Computed values

Within GGA-PBE, TaW₄CN₄ [#187] is found to have a cell parameter a of 2.905 Å, a c-axis lattice parameter of 14.39 Å, a calculated density of 15.54 g cm⁻³, an average nearest-neighbour interatomic distance of 2.201 Å, a shortest bond length from Ta to its first coordination sphere of 2.228 Å and a maximum distance from Ta to its first-shell neighbors of 2.228 Å. Within r²SCAN, Sn₂ScTaO₆ [#225] (at 5 GPa) is found to have a cell parameter a of 8.043 Å, a calculated density of 7.141 g cm⁻³, an average nearest-neighbour interatomic distance of 2.151 Å, a shortest bond length from O to its first coordination sphere of 1.967 Å, a maximum distance from O to its first-shell neighbors of 2.054 Å and a dilatation ΔV/V of -2.689 %. When CaAg (Cmcm) is measured, a = 4.052, b = 11.447, c = 4.644 Å (single crystal, single-crystal X-ray diffraction, on the paper's own axes). Within r²SCAN, CaAg [#63] (-0.5% biaxial strain in the (001) plane) is found to have a cell parameter a of 4.094 Å, a unit-cell edge length b of 11.26 Å, a c-axis lattice parameter of 4.638 Å, a calculated density of 4.595 g cm⁻³, an average nearest-neighbour interatomic distance of 3.011 Å and a shortest bond length from Ag to its first coordination sphere of 2.850 Å. In experiments on unstrained GaSe (hexagonal, layered), the density is 5.03 g/cm³. gallium monoselenide (GaSe) [#194] (+2% biaxial strain in the (11-20) plane) was studied in GGA-PBE, where its cell parameter a equals 3.882 Å, its c-axis lattice parameter equals 6.903 Å, its calculated density equals 5.572 g cm⁻³, its average nearest-neighbour interatomic distance equals 2.807 Å, its shortest bond length from Ga to its first coordination sphere equals 2.807 Å and its maximum distance from Ga to its first-shell neighbors equals 2.830 Å. Nb₄CN₃ [#164] (-2.4% biaxial strain in the (11-20) plane) was studied in GGA-PBEsol, where its cell parameter a equals 2.943 Å, its c-axis lattice parameter equals 10.68 Å, its calculated density equals 8.653 g cm⁻³, its average nearest-neighbour interatomic distance equals 2.142 Å, its shortest bond length from Nb to its first coordination sphere equals 2.139 Å and its maximum distance from Nb to its first-shell neighbors equals 2.215 Å. NbWS₂Te₂ [#156] (+0.5% uniaxial strain along [1-100]) was studied in PBE+D3(BJ), where its cell parameter a equals 3.405 Å, its c-axis lattice parameter equals 12.89 Å, its calculated density equals 7.673 g cm⁻³, its average nearest-neighbour interatomic distance equals 2.546 Å, its shortest bond length from Nb to its first coordination sphere equals 2.442 Å and its maximum distance from Nb to its first-shell neighbors equals 2.447 Å. Within GGA-PBEsol, Cd₃In [#71] (-0.8% uniaxial strain along [100]) is found to have a cell parameter a of 2.902 Å, a unit-cell edge length b of 5.555 Å, a c-axis lattice parameter of 11.16 Å, a calculated density of 8.346 g cm⁻³, an average nearest-neighbour interatomic distance of 2.902 Å and a shortest bond length from In to its first coordination sphere of 2.902 Å. Within PBE+D3(BJ), AlB₃N₄ [#187] (at 1 GPa) is found to have a cell parameter a of 2.706 Å, a calculated density of 2.322 g cm⁻³, an average nearest-neighbour interatomic distance of 1.563 Å, a shortest bond length from Al to its first coordination sphere of 1.563 Å and a maximum distance from Al to its first-shell neighbors of 1.563 Å. TbCo₃As [#129] was studied in GGA-PBE, where its cell parameter a equals 5.544 Å and its c-axis lattice parameter equals 4.945 Å. Ta₃Mo₂CrN₆ [#156] (-0.5% biaxial strain in the (0001) plane) was studied in GGA-PBEsol, where its cell parameter a equals 2.835 Å, its c-axis lattice parameter equals 16.93 Å, its calculated density equals 12.27 g cm⁻³, its average nearest-neighbour interatomic distance equals 2.145 Å, its shortest bond length from Ta to its first coordination sphere equals 2.185 Å and its maximum distance from Ta to its first-shell neighbors equals 2.205 Å. HfNbAlC [#164] (P-3m1 order with 0% unlike pairs) was studied in GGA-PBE, where its cell parameter a equals 3.197 Å, its c-axis lattice parameter equals 14.15 Å, its calculated density equals 8.229 g cm⁻³ and its average nearest-neighbour interatomic distance equals 2.391 Å. Mg6Zn2Te7Se [Imm2] (-1.5% biaxial strain in the (001) plane) was studied in GGA-PBEsol, where its cell parameter a equals 8.276 Å, its unit-cell edge length b equals 11.17 Å, its c-axis lattice parameter equals 8.524 Å, its calculated density equals 5.261 g cm⁻³, its average nearest-neighbour interatomic distance equals 2.657 Å and its shortest bond length from Mg to its first coordination sphere equals 2.583 Å. Within GGA-PBE, MnFePtNi [#47] is found to have a cell parameter a of 3.667 Å, a unit-cell edge length b of 3.769 Å, a c-axis lattice parameter of 3.799 Å, a calculated density of 11.53 g cm⁻³ and an average nearest-neighbour interatomic distance of 2.629 Å. Within GGA-PBEsol, Ag₃Al₅ [#38] (+1.5% uniaxial strain along [001]) is found to have a cell parameter a of 2.878 Å, a unit-cell edge length b of 7.946 Å, a c-axis lattice parameter of 11.41 Å, a calculated density of 5.835 g cm⁻³, an average nearest-neighbour interatomic distance of 2.785 Å and a shortest bond length from Al to its first coordination sphere of 2.771 Å. Within GGA-PBEsol, GaAlN₂ [#156] (+0.5% biaxial strain in the (0001) plane) is found to have a cell parameter a of 3.163 Å, a c-axis lattice parameter of 10.16 Å, a calculated density of 4.704 g cm⁻³, an average nearest-neighbour interatomic distance of 1.915 Å, a shortest bond length from Ga to its first coordination sphere of 1.936 Å and a maximum distance from Ga to its first-shell neighbors of 1.966 Å. InGaAl₄N₆ [#8] (+0.8% biaxial strain in the (100) plane) was studied in GGA-PBEsol, where its cell parameter a equals 11.65 Å, its unit-cell edge length b equals 3.211 Å, its c-axis lattice parameter equals 7.624 Å, its calculated density equals 4.542 g cm⁻³, its average nearest-neighbour interatomic distance equals 1.919 Å and its shortest bond length from In to its first coordination sphere equals 2.100 Å. Within GGA-PBEsol, Cs₂HgBiF₆ [#225] (at 2 GPa) is found to have a cell parameter a of 9.417 Å, a calculated density of 6.279 g cm⁻³, an average nearest-neighbour interatomic distance of 2.474 Å, a shortest bond length from Cs to its first coordination sphere of 3.332 Å, a maximum distance from Cs to its first-shell neighbors of 3.332 Å and a dilatation ΔV/V of -4.664 %. Measurements on AlOCl (Pmmn) find a = 3.61, b = 3.62, c = 7.67 Å (diffraction, on the paper's own axes). Measurements on unstrained AlOCl (Pmmn) find a density of 2.6 g/cm³ (powder, X-ray density, X-ray diffraction). Within PBE+D3(BJ), AlOCl [Pmmn] (-2% uniaxial strain along [100]) is found to have a cell parameter a of 3.086 Å, a unit-cell edge length b of 3.658 Å, a c-axis lattice parameter of 7.850 Å, a calculated density of 2.939 g cm⁻³, an average nearest-neighbour interatomic distance of 2.015 Å and a shortest bond length from O to its first coordination sphere of 1.879 Å. In₆PAs₄Sb [#146] was studied in GGA-PBE, where its cell parameter a equals 7.601 Å, its c-axis lattice parameter equals 21.63 Å, its calculated density equals 5.252 g cm⁻³, its average nearest-neighbour interatomic distance equals 2.657 Å, its shortest bond length from As to its first coordination sphere equals 2.677 Å and its maximum distance from As to its first-shell neighbors equals 2.702 Å. Pt₃S₂Se₄ [#164] (+0.75% uniaxial strain along [11-20]) was studied in PBE+D3(BJ), where its cell parameter a equals 3.706 Å, its c-axis lattice parameter equals 14.28 Å, its calculated density equals 9.391 g cm⁻³, its average nearest-neighbour interatomic distance equals 2.474 Å, its shortest bond length from Pt to its first coordination sphere equals 2.434 Å and its maximum distance from Pt to its first-shell neighbors equals 2.516 Å. Within r²SCAN, HfTi₂NbSi₄ [#47] (-2.4% biaxial strain in the (001) plane) is found to have a cell parameter a of 3.569 Å, a unit-cell edge length b of 4.389 Å, a c-axis lattice parameter of 7.748 Å, a calculated density of 6.559 g cm⁻³, an average nearest-neighbour interatomic distance of 2.622 Å and a shortest bond length from Nb to its first coordination sphere of 2.608 Å. Within GGA-PBEsol, WMoC₂ [#25] is found to have a cell parameter a of 2.820 Å, a unit-cell edge length b of 2.898 Å, a c-axis lattice parameter of 5.017 Å, a calculated density of 12.30 g cm⁻³ and an average nearest-neighbour interatomic distance of 2.185 Å. Within r²SCAN, Sn₄S₂SeTe [#12] (+1% biaxial strain in the (100) plane) is found to have a cell parameter a of 13.95 Å, a unit-cell edge length b of 4.292 Å, a c-axis lattice parameter of 7.395 Å, a calculated density of 5.675 g cm⁻³, an average nearest-neighbour interatomic distance of 2.943 Å and a shortest bond length from Te to its first coordination sphere of 3.104 Å. Within PBE+U, Eu6Ag23P [Fm-3m] is found to have a cell parameter a of 13.82 Å. Al7P3As2Sb2 [R3m] was studied in r²SCAN, where its cell parameter a equals 4.048 Å, its c-axis lattice parameter equals 69.72 Å, its calculated density equals 3.399 g cm⁻³, its average nearest-neighbour interatomic distance equals 2.437 Å, its shortest bond length from P to its first coordination sphere equals 2.368 Å and its maximum distance from P to its first-shell neighbors equals 2.444 Å. Within GGA-PBEsol, a sheet of GeSb2SeTe3 is found to have a cell parameter a of 4.137 Å, a unit-cell edge length b of 7.166 Å, an average nearest-neighbour interatomic distance of 2.884 Å, an out-of-plane distance between the outermost atoms of 10.83 Å, a shortest bond length from Sb to its first coordination sphere of 2.759 Å and a maximum distance from Sb to its first-shell neighbors of 3.120 Å. Sr₂TiNbO₆ [#123] (+1.5% biaxial strain in the (001) plane) was studied in GGA-PBEsol, where its cell parameter a equals 4.022 Å, its c-axis lattice parameter equals 7.857 Å, its calculated density equals 5.382 g cm⁻³, its average nearest-neighbour interatomic distance equals 2.133 Å, its shortest bond length from O to its first coordination sphere equals 1.951 Å and its maximum distance from O to its first-shell neighbors equals 2.011 Å. Ge2SSe [Pmn21] (at 4.5 GPa) was studied in rVV10, where its cell parameter a equals 3.792 Å, its unit-cell edge length b equals 10.55 Å, its c-axis lattice parameter equals 4.215 Å, its calculated density equals 5.047 g cm⁻³, its average nearest-neighbour interatomic distance equals 2.515 Å and its shortest bond length from S to its first coordination sphere equals 2.449 Å. Within r2SCAN+D3(BJ), HfZrTi₂Se₈ [#156] is found to have a cell parameter a of 3.663 Å, a c-axis lattice parameter of 24.34 Å, a calculated density of 5.855 g cm⁻³, an average nearest-neighbour interatomic distance of 2.615 Å, a shortest bond length from Ti to its first coordination sphere of 2.575 Å and a maximum distance from Ti to its first-shell neighbors of 2.575 Å. Within GGA-PBEsol, Al3GaP4 [I422] (at 3 GPa) is found to have a cell parameter a of 6.282 Å, a c-axis lattice parameter of 6.176 Å, a calculated density of 3.741 g cm⁻³, an average nearest-neighbour interatomic distance of 2.481 Å and a mean distance between the phosphorus site and the 2 closest atoms of 2.398 Å. Ta₂VN₃ [#174] was studied in DFT-LDA, where its cell parameter a equals 5.057 Å, its c-axis lattice parameter equals 2.801 Å, its calculated density equals 12.17 g cm⁻³, its average nearest-neighbour interatomic distance equals 2.037 Å, its shortest bond length from V to its first coordination sphere equals 2.060 Å and its maximum distance from V to its first-shell neighbors equals 2.060 Å. MnFePtNi₅ [#38] was studied in GGA-PBEsol, where its cell parameter a equals 3.557 Å, its unit-cell edge length b equals 7.163 Å, its c-axis lattice parameter equals 7.165 Å, its calculated density equals 10.90 g cm⁻³ and its average nearest-neighbour interatomic distance equals 2.468 Å.